| formula | space group | system | functional | theoretical band gap [eV] | measured |
|---|---|---|---|---|---|
| (10-11)-oriented Ir3Sn4 surface | R-3m | 3.6 Å thick | HSE | 0.00 | - |
| (110)-oriented MgRhCuSn surface | F-43m | 8.9 Å thick | HSE | 0.00 | - |
| CdZnSiGeAs4 | I-4 | - | SCAN | 0.78 | - |
| AsP | P3m1 | 2D sheet, 4 ML | HSE06+D3(BJ) | 0.51 | bulk P0.5As0.5 (alloy, Cmce): band gap = 0.26 eV (absorption edge from polarised infrared reflection) |
| Fr2PdBr6 | Fm-3m | (111) surface, 12.4 Å film | HSE | 2.05 | - |
| (100)-oriented CdZn3O4 surface | I-42m | 9.4 Å thick | HSE | 1.41 | CdZn3O4 (alloy, P63mc): band gap = 2.46 eV (film, near-band-edge luminescence) |
| (100)-oriented Zn2AlNO2 surface | Cmc21 | 4.7 Å thick | N12-SX | 3.55 | - |
| CaIrPtSi2 | P4/nmm | - | r²SCAN+SOC | 0.00 | - |
| (010)-oriented CsAuS surface | Cmcm | 8.4 Å thick | HISS | 2.86 | - |
| Sr2Cu2O3 | C2/m | - | r²SCANh | 3.09 | - |
| GeBi2Se4 | R3m | 2D sheet, 1-layer-thick film | r²SCAN+rVV10 | 0.24 | - |
| KGdTe4 | P4/nbm | - | HSE12s | 0.49 | - |